Computed values

We ran DFT (PBE) on simple cubic Sn and found that its polycrystalline Poisson's ratio ν (Hill average) is 0.368. As measured, Sn (I41/amd) has a Poisson's ratio of 0.34 (298 K).

When La3YO6 [R-3] (-2% biaxial strain in the (0001) plane) is calculated with HSE06@PBE, the theoretical Eg^dir is 5.637 eV.

We ran DFT (PBEsol) on zinc-blende CuBr ((111)-plane biaxial strain: +2%) (remark: without LO-TO splitting) and found that its highest optical phonon frequency at Γ is 140 cm⁻¹. Experiment gives unstrained CuBr (F-43m) a highest zone-centre phonon of 138 cm⁻¹ (single crystal, 80 K, Raman).

We ran PET-OMat-S (machine-learned potential) on SrY2CoO5 [Immm] (remark: without LO-TO splitting) and found that its highest optical phonon frequency at Γ is 783 cm⁻¹.

We ran r2SCAN meta-GGA on NaPbAs [P42/mmc] and found that its D(E) averaged from about 0.2 eV below to about 0.2 eV above EF is 0.227 states/eV per atom.

We ran DFT (PBE) on CuIr [P4/mmm] and found that its product of resistivity and electron mean free path in the ab plane is 3.999 10⁻¹⁶ Ω m² and its product of resistivity and electron mean free path along the c direction is 5.995 10⁻¹⁶ Ω m².

When MgBe2N2 [P-3m1] is calculated with CHGNet 0.3.0 (machine-learned potential), the Hill-averaged shear modulus GH is 96.18 GPa, the E_VRH is 244.5 GPa, the single-crystal elastic constant C11 is 305.2 GPa, the single-crystal elastic constant C12 is 112.8 GPa, the single-crystal elastic constant C13 is 112.2 GPa and the single-crystal elastic constant C33 is 319.1 GPa.

We ran r2SCAN meta-GGA on Ni2Sn [P63/mmc] and found that its formation energy per atom is -0.1 eV/atom.

We ran RPBE on InGaPAs [R3m] (+1.5% biaxial strain in the (0001) plane) and found that its average volume per atom is 26 Å^3/atom.

When AuBe5-type ZrNi5 [F-43m] ((111)-plane biaxial strain: -2.4%) is calculated with DFT (PBE), the a is 6.642 Å, the calculated density is 8.732 g/cc, the average nearest-neighbor distance is 2.448 Å, the shortest Ni–X distance (X in the first shell) is 2.299 Å, the maximum distance from Ni to its first-shell neighbors is 2.946 Å and the strain component in the direction normal to (111) is 1.967 %. In experiments on unstrained ZrNi5 (F-43m), a = 6.71 Å (powder X-ray diffraction).

We ran LDA+U on ZnHgTe2 [R3m] (+2% biaxial strain in the (0001) plane) and found that its lowest Γ-point phonon frequency excluding acoustic modes (imaginary reported as negative) is 27.70 cm⁻¹.

When L11 NiCu [R-3m] is calculated with WC, the average Fermi velocity is 3.631 10⁵ m/s.

When zinc-blende ZnTe (+1.6% [001] uniaxial strain) is calculated with PET-OMAD-S (machine-learned potential), the E_strained − E_unstrained is 1.010 meV/atom and the longitudinal stress in uniaxial tension (+) or compression (−) is 0.708 GPa.

When FePtPdNi [Pmmm] is calculated with DFT (PBEsol), the maximum distance from Pt to its first-shell neighbors is 2.689 Å.

When Ga6AsN5 [P31m] is calculated with SevenNet-0 (machine-learned potential), the average volume per atom is 13 Å^3/atom.

When TaNb2CN2 [C2/m] (at p = 8 GPa) is calculated with DFT (PBE), the D(E) averaged from about 0.4 eV below to about 0.4 eV above EF is 0.416 states/eV per atom.